In5GaP5As [P3m1], +2% biaxial strain in the (11-20) plane, other dimensions held; DFT-HSE06; calculated band gap Eg: 0.66 eV
BiLi2NaBr6 [R-3, no. 148], +2.25% equibiaxial strain in (0001); DFT-HSE06; calculated band gap Eg: 4.19 eV
CoVSi [F-43m, no. 216], +2.4% equibiaxial strain in (001); DD-RSH-CAM; calculated band gap Eg: 1.14 eV
Al4CuW [P4/mmm, no. 123]; DFT-HSE06; calculated band gap Eg: 0.00 eV
TiWSi2 [P21/m, no. 11]; HSE12s; calculated band gap Eg: 0.00 eV
SnBaSeTe [Pmm2, no. 25]; HSEsol; calculated band gap Eg: 0.77 eV
theta-alumina; DFT-HSE06; calculated band gap Eg: 6.58 eV [experimental value: band gap 7.4 eV (θ)]
Mg2CdZnSe4 [Cm], -1.6% biaxial strain in the (001) plane; DFT-r2SCAN; calculated band gap Eg: 2.16 eV
bismuth selenide [R-3c, no. 167], in the unit cell of Bi2S3; DFT-HSE06; calculated band gap Eg: 0.77 eV [experimental value: unstrained Bi2Se3 (R-3m): band gap 0.29 eV]
Hg3Cd2STe4 [Cm, no. 8]; DFT-HSE06; calculated band gap Eg: 0.38 eV
AgRh2Y3 [P4/mmm, no. 123], in the unit cell of Sc3Rh2Ag; vdW-DF2; calculated band gap Eg: 0.00 eV
Mo2AsP [Pmn21, no. 31]; SG4; calculated band gap Eg: 0.00 eV
lithium iodate [Pmn21, no. 31]; evGW0@r2SCAN; calculated band gap Eg: 4.90 eV [experimental value: LiIO3 (P63): band gap 4.0 eV (room-temperature experimental gap)]
Nb2TiPtS8 [P3m1, no. 156]; HSE06+D3(BJ); calculated band gap Eg: 0.00 eV
ScLiK2I2Br4 [I4/m, no. 87], -1.5% equibiaxial strain in (110); DD-r2SCANH; calculated band gap Eg: 5.38 eV
SnBi2PbO6 [R3, no. 146]; B1WC; calculated band gap Eg: 3.22 eV
GaBi3P4 [Pm, no. 6], in the unit cell of In3GaP4; DFT-r2SCAN; calculated band gap Eg: 0.00 eV
SnTi3 [Pm-3m, no. 221], (001)-plane biaxial strain: +1.6%, cell clamped out of plane; DFT-HSE06; calculated band gap Eg: 0.00 eV
ZrBi2ZnO6 [R3, no. 146]; GW (G₀W₀@PBEsol); calculated band gap Eg: 4.00 eV
Sr3PbS4 [Pmmm], on the lattice of Sr3PbSe4; r2SCAN0; calculated band gap Eg: 3.92 eV
CdMgS2 [P-4m2, no. 115], (001)-plane biaxial strain: -3.6%, cell clamped out of plane; DFT-HSE06; calculated band gap Eg: 3.25 eV
SrCaBi2F10 [C2]; SOGGA; calculated band gap Eg: 4.58 eV
TiSr2GeO6 [C2/m, no. 12], in the unit cell of Sr2TiSnO6; HISS; calculated band gap Eg: 4.73 eV
Ga2AlN3 [Imm2]; DFT-PBEsol; calculated band gap Eg: 2.44 eV [experimental value: Ga2AlN3 (alloy, P63mc): band gap 4.09 eV (film, photoluminescence peak)]
orthorhombic CuSrO2, at a pressure of 7.5 GPa; DFT-HSE06; calculated band gap Eg: 0.00 eV [experimental value: CuSrO2 (Cmcm): optical gap 1.42 eV (roughly, for light polarised along the Cu–O chains, at 300 K, by optical absorption and photoreflectance, on a single crystal)]
Cu3AgPt [Cm, no. 8]; DFT (LDA); calculated band gap Eg: 0.00 eV
Cu5V [Cmmm, no. 65]; HISS (remark: not the ground state; doubtful: the cell isn't fully relaxed); calculated band gap Eg: 0.00 eV
Mg4Cl3FAt4 [I-42m]; r2SCAN+D3(BJ); calculated band gap Eg: 2.04 eV
PbSn2Si5 [P-42m, no. 111], uniaxially strained by -2.25% along [001]; DFT-HSE06; calculated band gap Eg: 0.33 eV
MgHgTe2 [I-42d]; r2SCAN+SOC; calculated band gap Eg: 1.01 eV
RhAlF6 [R-3, no. 148]; DFT-HSE06; calculated band gap Eg: 4.38 eV
Hf3Zn2In [P4/mmm], +1% uniaxial strain along [001]; rSCAN; calculated band gap Eg: 0.00 eV